Br2Co, 2D slab by DFT-PBE (remark: not the ground state; doubtful) → maximum local spin moment 0.926 μB
ferberite (FeO4W), uniaxial [001] strain of +1.6% by BLYP → average DOS within approximately ±0.4 eV of the Fermi level 0.485 states/eV per atom, degree of spin polarisation around E_F -99.82 %, maximum local spin moment 3.563 μB [expt.: unstrained FeO4W (P2/c): ordered moment = 4.75 μB (for Fe, 30 K, neutron powder diffraction)]
LiTaO3 (R-3c), -2% uniaxial strain along [0001] by CHGNet 0.3.0 (machine-learned potential) → ΔE vs. the undeformed cell 2.149 meV/atom, longitudinal stress in uniaxial tension (+) or compression (−) -3.135 GPa
Cd13Fe (C2/m) by PET-OMat-S (machine-learned potential) → formation energy from the elements 0.1 eV atom⁻¹
Al8Ni2PtRu (C2) by revPBE → volume 15 Å^3/atom
HfZr2SiO8 (C2/m), -3% uniaxial strain along [100] by DFT-PBEsol → CBM effective mass 0.66 m_e
N3Ti2Zr (I4/mmm), (001) in-plane biaxial strain of -1% by DFT-PBEsol → lattice strain Δd/d_0 of the (001) planes 0.431 %
BaCa2O12SrTi4 (I4/mmm), (001) in-plane biaxial strain of +2% by DFT-PBE → cell parameter a 5.674 Å, c-axis length 15.52 Å, D_calc 4.576 g cm⁻³, average distance from each atom to its closest neighbor 2.120 Å, shortest bond length from Ti to its first coordination sphere 1.900 Å, distance from titanium to the furthest atom in its first coordination sphere 2.006 Å
CsCl-type BrCs (Pm-3m) by PBE+D3(BJ) (remark: without LO-TO splitting) → maximum zone-center phonon frequency (no LO-TO splitting) 67 cm-1 [expt.: highest zone-centre phonon = 76.39 cm⁻¹ (measured phonon dispersion)]
Nb2Se5 (I4/mmm) by MACE-MPA-0 (machine-learned potential) → K_0 33 GPa
K2O3Si (C2/c), in the K2CO3 lattice by mBJ (remark: doubtful) → hole eff. mass (directional harmonic avg.) 3.810 m_e
Al3BN4 (Cmc2_1) by r2SCAN0 → calculated smallest valence-to-conduction band gap at the same k-point 6.292 eV
Y3Sc2In3N8 (Pm), +3% uniaxial strain along [010], other dimensions held by HSEsol → calculated bandgap 2.1 eV
Ba2CaO6W (I4/m) by DFT-PBE → volume 15 Å^3/atom [expt.: volume = 14.76 Å³/atom (diffraction)]
AuBi (P4/mmm) by r2SCAN+rVV10 → volume 23 Å^3/atom
AlSb (P63/mmc), at 0.5 GPa by HSE06+D3(BJ) → calculated bandgap 0.0 eV [expt.: AlSb (F-43m) at ambient pressure: band gap = 1.62 eV (300 K)]
Ca3CTe (Pm-3m), -0.75% uniaxial strain along [001] by DFT-PBEsol → D_calc 3.554 g cm⁻³, average distance from each atom to its closest neighbor 2.677 Å, shortest bond length from Te to its first coordination sphere 3.496 Å, distance from tellurium to the furthest atom in its first coordination sphere 3.512 Å, average strain perpendicular to the loading direction 0.156 %
wurtzite SZn, biaxially strained by +2% in the (0001) plane, cell otherwise fixed by PET-OMat-S (machine-learned potential) → ΔE vs. the undeformed cell 8.268 meV/atom, mean in-plane stress (negative in compression) 3.017 GPa
Ag5Bi2Cu (Pmm2) by DFT-PBEsol → formation energy from the elements 0.1 eV atom⁻¹
AgO4Pt2Sb (Immm) by DFT-PBEsol → average DOS within approximately ±0.2 eV of the Fermi level 0.822 states/eV per atom
Al2AsGaP2 (P3m1), (10-10) in-plane biaxial strain of -1.5% by PET-OMAD-S (machine-learned potential) → volume 21 Å^3/atom
CoGeIrSi (Pmn2_1) by DFT-PBE → average DOS within approximately ±0.2 eV of the Fermi level 0.516 states/eV per atom
MoTi (C2/m), [001] axis strained by +2.25%, remaining dimensions unchanged by DFT (LDA) → average distance from each atom to its closest neighbor 2.647 Å, shortest bond length from Ti to its first coordination sphere 2.636 Å, distance from titanium to the furthest atom in its first coordination sphere 3.415 Å
ScMnCo (Amm2), -2% biaxial strain in the (100) plane by DFT-PBE → distance from manganese to the furthest atom in its first coordination sphere 2.522 Å, lattice strain Δd/d_0 of the (100) planes 1.333 %
N2TiZr (P-6m2), biaxially strained by +1.5% in the (0001) plane, cell otherwise fixed by PET-MAD-S 1.6 (machine-learned potential) → ΔE vs. the undeformed cell 9.229 meV/atom, mean in-plane stress (negative in compression) 8.754 GPa
Pb2HfTiO6 (Pmm2) by SevenNet-l3i5 (machine-learned potential) → lowest ω_opt(Γ) (< 0 if imaginary) -71.66 cm-1
CdCu2O4Zn (Pm) by SevenNet-l3i5 (machine-learned potential) (remark: without LO-TO splitting) → maximum zone-center phonon frequency (no LO-TO splitting) 524 cm-1
1T-HfSe2 (P-3m1) by optB88-vdW → volume 26 Å^3/atom
Gd2Mo3Si4 (P2_1/c) by PBE+U → net magnetization 1.6 μB per atom
As2In7N2P3 (Cm), (010) in-plane biaxial strain of -1% by MACE-MPA-0+D3(BJ) (machine-learned potential) → ΔE vs. the undeformed cell 1.848 meV/atom, mean in-plane stress (negative in compression) -1.285 GPa
Cu6GaSn (Pmm2), (001) in-plane biaxial strain of +0.8% by DFT-PBEsol → ΔE vs. the undeformed cell 0.879 meV/atom, mean in-plane stress (negative in compression) 1.484 GPa
In2S3 (I4_1/amd), (001) in-plane biaxial strain of -1.5% by DFT (LDA) → volume 23 Å^3/atom [expt.: unstrained In2S3 (I41/amd): volume = 23.49 Å³/atom (293 K, diffraction)]